Calculated properties

formula; symmetry; case; functional; remark; magnetization M [μ_B/atom]; experiment
cubic AlCo7; Fm-3m; uniaxial ε_[001] = +1.5%, ε⊥ = 0; PBEsol; -; 1.22; -
CuAgCoBr4; I-4; +3% uniaxial strain along [110]; r²SCAN+rVV10; -; 0.43; -
trigonal RuPbTeO6; P312; ε_biax = -2% in the (0001) plane; HSE06; -; 0.22; -
tetragonal SnNi8; I4/mmm; -; LDA; -; 0.19; -
tetragonal SnVO4; I4_1md; -; PBEsol; -; 0.17; -
monoclinic Ag2Ni3Co; P2/m; lattice fixed to that of CoNi3Cu2; HSE06; -; 0.71; -
orthorhombic FeMnSi8; Cmmm; -; HSE06; doubtful; 0.10; -
rhombohedral chromium silicon telluride (CrSiTe3); R-3; +1.6% uniaxial deformation along [1-100]; MS1; -; 0.60; unstrained CrSiTe3 (R-3): saturation moment per atom 0.572 μB (single crystal, 2 K, SQUID magnetometry)
CoNiCu; P4mm; -; LDA; -; 0.69; -
TaCrSiC3; P3m1; on the lattice of TaMoSiC3; HSE06; -; 0.45; -
Mo3Rh2Co; P-6m2; at 8 GPa; r2SCAN; -; 0.14; -
hexagonal dicobalt silicide (Co2Si); P-62m; lattice fixed to that of Pd2Si; LDA; -; 0.67; -
FeAu3; Pmmn; on the lattice of TaAu3; r2SCAN; -; 0.86; unstrained FeAu3 (alloy, Fm-3m): saturation moment per atom 0.725 μB
Ti3ZnAl3Si2; P-62m; on the lattice of Sc3ZnAl3Si2; PBEsol; -; 0.05; -
CuGeF6; P-1; -1% biaxial strain in the (001) plane; MS-B86bl; -; 0.12; -
1T-vanadium diselenide; -; +1% uniaxial deformation along [0001]; MGGAC; -; 0.36; -
cubic CuCo7; Fm-3m; -; r²SCAN+rVV10; -; 1.62; -
trigonal Ga2Ni3Mn; P-3m1; ε_biax = +1.5% in the (0001) plane; PBEsol+SOC; -; 0.66; -
orthorhombic PbAl2Co2Si; Imma; -; HSE06; -; 0.22; -
MgZrCo4; F-43m; -; MS0; -; 0.49; -
cubic Pd3V; Pm-3m; ε_biax = +2.4% in the (111) plane; r2SCAN; "not the ground state; doubtful"; 0.40; -
FeCl4; Cmmm; -; LDA; -; 0.00; -
hexagonal TiW4C5; P-6m2; -; rVV10; -; 0.06; -
tetragonal Cu4NiCo; P4/mmm; -; BLYP; -; 0.26; -